Simulation summary

With PBE+D3(BJ), we obtain for ZnTe (space group P6422) (remark: doubtful: it includes the strain energy of another functional's geometry) a formation energy of -0.3 eV/atom. Measurements on ZnTe (F-43m) find a formation enthalpy of -28.1 kcal/mol (298 K).

Calculations on Co2FeAl (space group P4/mmm) with GGA-PBE yield a formation energy of -0.3 eV/atom. Measurements on Co2FeAl (alloy, Pm-3m) find a formation enthalpy of -90 kJ/mol (298 K, high-temperature direct synthesis calorimetry).

Calculations on In4Ga2P3As3 (space group Cm) with DFT-LDA (remark: doubtful: it includes the strain energy of another functional's geometry) yield a formation energy of -0.2 eV/atom.

With SevenNet-0 (machine-learned potential), we obtain for TiCoNiSi6 (space group I4mm) a formation energy of -0.4 eV/atom.

Calculations on YNaOS (space group P3m1) with DFT-LDA (remark: doubtful: it includes the strain energy of another functional's geometry) yield a formation energy of -2.1 eV/atom.

With GGA-PBE, we obtain for ordered ZnSe0.5Te0.5 (space group P3m1) (remark: doubtful: it includes the strain energy of another functional's geometry) a formation energy of -0.5 eV/atom.

With GGA-PBE, we obtain for CuNi3Sn2 (space group Immm) a formation energy of -0.1 eV/atom.

Calculations on Ir3Rh (space group I4/mmm) with SevenNet-l3i5 (machine-learned potential) yield a formation energy of 0.0 eV/atom.

Calculations on TaPbSe2 (space group P-6m2) with DFT-LDA (remark: doubtful: it includes the strain energy of another functional's geometry) yield a formation energy of -0.7 eV/atom.

Calculations on Ti4PdPt3Sn4 (space group P-43m) with rVV10 (remark: doubtful: it includes the strain energy of another functional's geometry) yield a formation energy of -0.7 eV/atom.

With GGA-PBE, we obtain for Si2GeC (space group Pm) a formation energy of 0.3 eV/atom.

With PET-OMat-S (machine-learned potential), we obtain for Li5In4 (space group P-3m1) a formation energy of -0.3 eV/atom.

With AM05, we obtain for TaWC (space group P3m1) (remark: doubtful: it includes the strain energy of another functional's geometry) a formation energy of -0.4 eV/atom.

With r2SCAN meta-GGA, we obtain for YScInN3 (space group P3m1) (remark: doubtful: it includes the strain energy of another functional's geometry) a formation energy of -1.3 eV/atom.

With r2SCAN meta-GGA, we obtain for a sheet of α-GeSe (space group Pnma) (1 layer) (remark: doubtful: it includes the strain energy of another functional's geometry) a formation energy of -0.1 eV/atom.

Calculations on HfZr2TiS4O4 (space group C2) with MACE-MPA-0+D3(BJ) (machine-learned potential) yield a formation energy of -2.3 eV/atom.

With PET-OMat-S (machine-learned potential), we obtain for Sn4P3 (space group R-3m) a formation energy of -0.1 eV/atom.

With PW91, we obtain for AlIn5P3As3 (space group Cm) (remark: doubtful: it includes the strain energy of another functional's geometry) a formation energy of -0.3 eV/atom.

Calculations on SrCu2Ga (space group R-3m) with r2SCAN meta-GGA (remark: doubtful: it includes the strain energy of another functional's geometry) yield a formation energy of -0.3 eV/atom.

With PET-OMat-S (machine-learned potential), we obtain for Co2RhIr (space group Pmm2) a formation energy of 0.0 eV/atom.

With DFT-LDA, we obtain for a nanosheet of Fe2NiSe3 (space group P21/m) (1-layer-thick film) (remark: doubtful: it includes the strain energy of another functional's geometry) a formation energy of -0.1 eV/atom.

Calculations on AlInGa8Sb10 (space group Pm) with GGA-PBEsol yield a formation energy of -0.1 eV/atom.

Calculations on Ge2HfSi3N8 (space group Pm) with GGA-PBEsol (remark: doubtful) yield a formation energy of -0.9 eV/atom.

With GGA-PBE, we obtain for K3Cl2Br (space group Immm) a formation energy of -1.9 eV/atom.

With SevenNet-l3i5 (machine-learned potential), we obtain for InGa2AlP3As (space group Cm) a formation energy of -0.4 eV/atom.

Calculations on SnGe2Si9 (space group Cm) with GGA-PBEsol yield a formation energy of 0.0 eV/atom.

Calculations on HfVN2 (space group P-6m2) with GGA-PBE (remark: doubtful: it includes the strain energy of another functional's geometry) yield a formation energy of -1.3 eV/atom.

Calculations on ordered Ge0.25Sn0.75O2 (space group P2/m) with SevenNet-l3i5+D3(BJ) (machine-learned potential) yield a formation energy of -1.7 eV/atom.

With GGA-PBE, we obtain for Rb3PtO2 (space group P42/mnm) a formation energy of -0.9 eV/atom.

Calculations on GeC2O6 (space group C222) with revPBE (remark: doubtful: it includes the strain energy of another functional's geometry) yield a formation energy of -0.7 eV/atom.

With AM05, we obtain for In3PSbAs (space group Pmm2) (remark: doubtful: it includes the strain energy of another functional's geometry) a formation energy of -0.1 eV/atom.

Calculations on GeBi2Te4 (space group R3m) with r2SCAN+rVV10 yield a formation energy of -0.2 eV/atom. When GeBi2Te4 (R-3m) is measured, the formation enthalpy is -149.8 kJ/mol (298 K, EMF).